Computed values

HSE06@PBE predicts that InGa3Al2As6 (Cm) has a computed VBM–CBM gap of 1.24 eV.

HSE06@PBE gives Sn2S3Se (Imm2) a computed VBM–CBM gap of 1.45 eV.

vdW-DF-cx predicts that scandium orthoaluminate (R-3c) (at a pressure of 2.5 GPa) has a computed VBM–CBM gap of 4.02 eV.

PBE0 predicts that barium carbonate (P6_3/mmc) has a computed VBM–CBM gap of 6.36 eV.

DFT (LDA) gives Hf3S5Se (P3m1) a computed VBM–CBM gap of 0.33 eV. Experiment gives Hf3S5Se (alloy, P-3m1) a band gap of 1.73 eV (300 K, optical absorption edge).

DFT (LDA) gives CdCu4S5 (R3m) a computed VBM–CBM gap of 0.00 eV.

r²SCAN+D3(BJ) predicts that CdMgSn2O6 (R3) (biaxial ε∥ = -1.2%, (11-20) plane) has a computed VBM–CBM gap of 2.23 eV.

r²SCAN+D3(BJ) predicts that SnSSe (P3m1) (biaxial ε∥ = +1.2%, (0001) plane) has a computed VBM–CBM gap of 0.81 eV. When SnSSe (alloy, P-3m1) is measured, the band gap is 1.59 eV (nanostructure, diffuse reflectance).

DFT-PBE predicts that MoHfS4 (Cmmm) has a computed VBM–CBM gap of 0.00 eV.

HSE06+D3(BJ)-ATM predicts that a sheet of InS (+0.8% uniaxial strain in its plane, at right angles to a shortest lattice vector) has a computed VBM–CBM gap of 2.79 eV.

DFT (LDA) gives rhombohedral BiAlO3 (R3c) (at a pressure of 5 GPa) a computed VBM–CBM gap of 2.79 eV.

hybrid DFT (HSE06) predicts that AlSn2VO8 (I-4) has a computed VBM–CBM gap of 2.81 eV.